Computed values

Cs₂SiTe₃ (C2/m, No. 12); HSE06 hybrid DFT; theoretical least direct gap 1.98 eV
Rb₃Se₄Ta (Pnma, No. 62); HSE06 hybrid DFT; theoretical least direct gap 3.17 eV
I₂Pb (P6₃/mmc, No. 194); HSE06+D3; theoretical least direct gap 2.88 eV; density 6.41 g/cm³; energy above competing phases 83 meV/atom; vs expt.: I2Pb (P-3m1): density 6.16 g/cm³ (specific gravity); I2Pb (hexagonal, P-3m1): band gap 2.3 eV (300 K, direct)
LiF2 (C2/m); HSE06 hybrid DFT; theoretical least direct gap 4.89 eV
TeO2 (P21/c); HSE06 hybrid DFT; theoretical least direct gap 4.72 eV; vs expt.: TeO2 (alpha-TeO2 (paratellurite), P41212): smallest direct gap 3.79 eV (powder, diffuse reflectance spectroscopy)
Pb3Pt7Se12 (Cm); HSE06 hybrid DFT; theoretical least direct gap 1.25 eV; density 8.71 g/cm³
AgS₂Tb (P-42₁m, No. 113); HSE06 hybrid DFT (remark: 4f levels left out); theoretical least direct gap 2.19 eV
AlAs₂In₃Te₃ (Cm, No. 8); HSE06 hybrid DFT; theoretical least direct gap 0.62 eV; density 5.21 g/cm³; energy above competing phases 21 meV/atom